Crystal & Symmetry & Case & Functional & Computed energy band gap [eV] & expt. \\
\hline
ScSb3Se2Te4 & R3m & - & PBE0 & 0.96 & - \\
HfS2Cl2 & P-1 & - & HISS & 3.09 & - \\
Pd5Zn & C2/m & - & rev-vdW-DF2 & 0.00 & - \\
scheelite-type ScVO4 & I41/a & -1.5% biaxial strain in the (001) plane & evGW0@r2SCAN & 4.63 & unstrained ScVO4 (I41/amd): optical gap = 3.49 eV (77 K, lowest band of the luminescence excitation spectrum) \\
strontium bismuth hafnium oxide SrBi2HfO6 & R3 & P = 9 GPa & GGA-PBEsol & 2.95 & - \\
Al5N2As3 & I-4m2 & cell parameters taken from Ga5N2As3 & LDA & 0.85 & - \\
Ca2PdO4 & Cmmm & - & B3LYP+SOC & 3.06 & - \\
WSi5C6 & P3m1 & - & GFN1-xTB (tight binding) & 0.00 & - \\
Pb2CdS2Se & Cm & +3% biaxial strain in the (001) plane, other dimensions held & SCAN & 1.27 & - \\
cadmium zirconium oxide Cd2Zr3O8 & C2/m & -0.8% strain applied along the [001] axis & HSE & 4.84 & - \\
Ca3La3Rh3PdPt2 & C2 & - & r²SCAN & 0.00 & - \\
LuScSi2O7 & C2 & - & sX-LDA & 6.47 & - \\
Mg2ZrCu4Ge & P4/mmm & - & r2SCAN+SOC & 0.00 & - \\
platinum sulfide PtS2 & R-3m & biaxially strained by -1.2% in the (0001) plane & HSE06+D3(BJ) & 1.32 & unstrained PtS2 (P-3m1): band gap = 0.95 eV (layer-type structure) \\
ordered Mo1.5W0.5N & Pmm2 & - & HSE & 0.00 & - \\
cadmium arsenide CdAs2 & I4122 & - & M11 & 5.22 & band gap = 1.0 eV (298 K) \\
SnHfO3 & Pm-3m & - & HSE & 2.67 & - \\
ScAsO4 & I41/a & - & evGW@r2SCAN & 7.45 & - \\
BiGaSO6 & P312 & - & r2SCAN+D3(BJ) & 2.89 & - \\
chalcopyrite ZnSnP2 & I-42d & - & PBEsol+D3 & 0.80 & band gap = 1.62 eV \\
HgZn4Te4S & I-4 & - & HSE & 1.73 & - \\
iron nickel zinc nitride FeNi2ZnN & P4/mmm & - & HSE & 0.00 & - \\
Sr2Pt2In intermetallic & Immm & - & GGA-PBEsol & 0.00 & - \\
K3NaMoWO8 & P3m1 & - & GW (G0W0@r2SCAN) & 7.16 & - \\